Calculated properties

[DD-RSH-CAM with spin-orbit coupling] GeO2 in C2/m: calculated bandgap energy = 7.6 eV [experiment: GeO2 (rutile, P42/mnm): band gap 4.68 eV]
[HSE06] Ca3Ir2Ni2O12Sr in Pnn2: calculated bandgap energy = 1.8 eV
[HSE06] CoO4Si in I-4: calculated bandgap energy = 2.5 eV
[r2SCAN] CuRhSr in Imma: calculated bandgap energy = 0.0 eV
[r2SCAN] ScGaO2 in P21/m: calculated bandgap energy = 0.0 eV
[HSE06] CaTiO3 in R3c: calculated bandgap energy = 4.4 eV [experiment: CaTiO3 (Pnma): band gap 3.3 eV (powder, diffuse reflectance)]
[r2SCAN] BeCoW in Imma: calculated bandgap energy = 0.0 eV
[r2SCAN] dolomite-type C2MgO6Sr: calculated bandgap energy = 5.7 eV
[r2SCAN] AlFO in Pmn2_1: calculated bandgap energy = 5.4 eV
[HSE06] Ge2K2Te3 in P2_13: calculated bandgap energy = 2.2 eV
[r2SCAN] BCTi3 in P2_1/m, spin polarisation off: calculated bandgap energy = 0.0 eV
[r2SCAN] Cs2Cm2O5 in Fmmm: calculated bandgap energy = 0.6 eV